First-principles data

GGA-PBEsol run on Bi2FeLaO6 (R3) finished: lattice parameter a = 5.910 Å, c-axis lattice parameter = 14.57 Å, mass per unit volume = 8.011 g/cm3, mean nearest-neighbor separation = 2.140 Å
GGA-PBEsol run on alpha-cobalt metal (P63/mmc) finished: lattice parameter a = 2.454 Å, c-axis lattice parameter = 3.961 Å, mass per unit volume = 9.471 g/cm3, mean nearest-neighbor separation = 2.435 Å [lab value: a = 2.507 Å (hcp, bulk), density = 8.9 g/cm³ (α, hexagonal)]
GGA-PBE run on fcc molybdenum finished: lattice parameter a = 4.000 Å, mass per unit volume = 9.959 g/cm3, mean nearest-neighbor separation = 2.828 Å [lab value: Mo (cubic, Im-3m): density = 10.2 g/cm³]
GGA-PBEsol run on Mn2SSe (R-3m) finished: lattice parameter a = 3.658 Å, c-axis lattice parameter = 17.69 Å, mass per unit volume = 5.367 g/cm3, mean nearest-neighbor separation = 2.537 Å, minimum first-shell coordination distance d_min of Mn = 2.496 Å, first-shell Mn bond distance (max.) = 2.661 Å
GGA-PBE run on SSeTe2Zn4 (Pm), at 1.5 GPa finished: lattice parameter a = 5.789 Å, cell length b = 4.128 Å, c-axis lattice parameter = 8.277 Å, mass per unit volume = 5.270 g/cm3, mean nearest-neighbor separation = 2.449 Å
GGA-PBE run on Pd (palladium) (Fm-3m) finished: lattice parameter a = 3.941 Å, mass per unit volume = 11.54 g/cm3, mean nearest-neighbor separation = 2.787 Å, shortest Pd–X distance (X any atom) = 2.787 Å [lab value: a = 3.891 Å, density = 12.02 g/cm³ (at STP)]
DFT-LDA run on Ir3O8Ti (P2/m), uniaxial strain ∥ [001]: +2% finished: lattice parameter a = 4.402 Å, cell length b = 3.104 Å, c-axis lattice parameter = 9.152 Å, mass per unit volume = 9.993 g/cm3, mean nearest-neighbor separation = 1.952 Å, minimum first-shell coordination distance d_min of Ti = 1.954 Å
DFT-LDA run on Ge3Si3N8 (Pm) finished: lattice parameter a = 7.796 Å, cell length b = 2.987 Å, c-axis lattice parameter = 7.822 Å, mass per unit volume = 4.352 g/cm3, mean nearest-neighbor separation = 1.764 Å, lattice angle β of the conventional cell = 119.8 °